Computed values

compound	space group	system	observed	method	remark	result
half-Heusler TaRhSn	-	-	-	r²SCAN	-	shear modulus 76 GPa; Young's modulus 201 GPa
Zr₅Al₃C(10-11) surface	P6₃/mcm	-	-	r²SCAN	-	surface energy 1.96 J/m2
Ta₂N (ditantalum nitride)	P-3m1	(01-13) surface plane	-	r²SCAN	-	work function 3.97 eV
Ti₃V₂Si₃(11-22) surface	P6₃/mcm	-	-	r²SCAN	-	surface energy 2.38 J/m2
Bi₃SbSe₆	P2₁/m	-	-	r2SCAN+rVV10	-	shear modulus 10 GPa; Young's modulus 28 GPa
Sr₃Nb₄O₁₂	Im-3m	-	-	r2SCAN, intrinsic part, bands filled at 300 K	-	spin Hall conductivity in r2SCAN with the spin along its own flow 0 ħ/e S/cm; spin Hall conductivity in r2SCAN -36 ħ/e S/cm
Ti₂MoGe₂	P4/mbm	-	-	PBEsol	-	formation energy -0.62 eV/atom
BaCa₂MgSi₂O₈(01-12) surface	P-3	-	-	r2SCAN+rVV10	-	surface energy 1.32 J/m2
PrZn₂Ga₂(103) surface	I4/mmm	-	-	r²SCAN	-	surface energy 1.12 J/m2
ordered Mg₀.₈Zn₀.₂S	R3m	-	-	HSE06	-	calculated least direct gap 3.92 eV
NaNb₃O₈ (sodium triniobate)	P2₁/c	-	-	HSE06	-	calculated band gap 4.63 eV
Mg₃BiSb	P3m1	-	-	HSE06	-	calculated band gap 0.42 eV
NaGaW₂O₈	P2/c	-	-	r2SCAN's bands fitted to HSE06's (with spin-orbit coupling)	-	band gap of the bands used, in HSE06 with spin-orbit coupling 4.63 eV
MoPt3	Pmmn	(011) surface	-	r²SCAN	-	work function 5.39 eV
Ca₃Ga₂O₆	R-3m	-	-	r2SCAN+rVV10	-	formation energy -2.65 eV/atom
Ca₂AuCd₅	Amm2	no spin	-	r²SCAN	-	volume 24.0 Å³/atom
V₅P₂N	Pbam	-	-	r²SCAN	-	shear modulus 126 GPa; Young's modulus 322 GPa
Sc4Se3S2	C2/m	-	-	r2SCAN+rVV10	-	formation energy -2.04 eV/atom
inverse trirutile Cr2WO6	P42/mnm	-	-	r2SCAN+U	-	bulk modulus 233 GPa
Mg2HgZn2S5	I-4m2	-	-	HSE06	-	calculated band gap 2.72 eV
Na₂MgIn	F-43m	pair: In Mg	-	a learned potential	-	cost of the cheapest exchange of two atoms by a learned potential, in cells that it relaxed and DFT didn't 0.30 eV; height of the lowest other order in the smallest cells, or in any if it lies clearly below the crystal, by a learned potential, in cells that it relaxed and DFT didn't 15 meV per atom
LaBO3	Pnma	-	volume 12.39 Å³/atom (296 K, diffraction)	HSE06	-	volume 12.4 Å³/atom
Y₂InN	P6₃/mmc	-	-	r²SCAN	-	shear modulus 55 GPa; Young's modulus 137 GPa
Ho₂Sn₂O₇ (holmium stannate)	Fd-3m	-	-	r2SCANh	without LO-TO splitting	highest zone-center phonon 771 cm-1
Ba₃In₄O₉(10-14) surface	R32	-	-	r2SCAN+rVV10	-	surface energy 1.26 J/m2
ScTiO	P4/nmm	-	-	r²SCAN	-	largest atomic moment 0.59 μB; magnetisation 0.00 T; size of the spin polarisation at Fermi level 0.00 %; lead of parallel spins over the best other order -32 meV per magnetic atom
HfCuCd₂	I4/mmm	-	-	r²SCAN	-	volume 18.2 Å³/atom
FeBrCl	Cmc21	element: Fe	-	PBEsol+U+V	-	mean U by linear response 5.55 eV; mean V to the ligands by linear response 0.07 eV; d share of the valence-band top by PBEsol+U+V 8 %
Nb6InSb	Pm-3	(210) surface	-	r²SCAN	-	surface energy 2.02 J/m2
InGa₂Sb₃	Cc	-	-	r2SCAN+rVV10	-	volume 30.4 Å³/atom
NaCd₃(211) surface	Fm-3m	-	-	r2SCAN+rVV10	-	work function 3.23 eV
Li₇NbO₆	R3	-	-	r2SCANh	-	electronic permittivity 3.28; lowest optical vibration at Γ 189 cm⁻¹; highest vibration at Γ, with the longitudinal shift 811 cm⁻¹